DFT results

[r2SCAN0] TaScO4 (space group #15): calculated energy gap = 6.50 eV
[DFT (PBE)] Ga3AlSc2P6 (space group #8), external pressure of 1.5 GPa: average volume per atom = 18.3 Å^3/atom
[CHGNet 0.3.0 (machine-learned potential)] In2CuGeO6 (space group #187), ε_biax = +2.4% in the (0001) plane: average volume per atom = 12.3 Å^3/atom
[DFT (PBEsol)] Al6PAs2Sb3 (space group #156), ε_biax = +2.25% in the (0001) plane: strain component in the direction normal to (0001) = -1.195 %
[DFT (PBEsol)] Al2PAs (space group R3m), -1.5% uniaxial strain along [0001] (remark: without LO-TO splitting): highest phonon wavenumber at q = 0 (without LO–TO splitting) = 425 cm-1
[PW91] rocksalt NiO (remark: doubtful): calculated energy gap = 0.00 eV; vs expt.: band gap 4.3 eV (rocksalt (cubic))
[DFT (PBEsol)] HgPbO3 (space group R32), -2% biaxial strain in the (0001) plane: average volume per atom = 14.6 Å^3/atom
[DFT (PBE)] Mg3Sb2P4 (space group P-43m), +3.6% biaxial strain in the (001) plane, other dimensions held: density of states within about 0.2 eV of the Fermi energy = 0.190 states/eV per atom
[hybrid DFT (HSE06)] TiSi2O6 (space group #5): calculated energy gap = 5.86 eV
[DFT (PBE)] half-Heusler BiNiY, ε_biax = -3% in the (001) plane: average volume per atom = 21.7 Å^3/atom
[DFT (PBEsol)] hexagonal NiTe, ε_biax = -1.5% in the (0001) plane: unit-cell edge length a = 3.913 Å, c-axis lattice parameter = 5.258 Å, volumetric mass density = 8.876 g/cm³, mean NN distance = 2.614 Å, minimum distance from Te to its nearest neighbors = 2.614 Å, maximum distance from Te to its first-shell neighbors = 2.614 Å; vs expt.: unstrained NiTe (NiAs type, P63/mmc): a = 3.957, c = 5.354 Å, density 8.08 g/cm³ (powder, pycnometry)
[DFT (PBEsol)] TiS2, 2D form, at the lattice parameters of HfS2: E_vac − E_VBM = 6.33 eV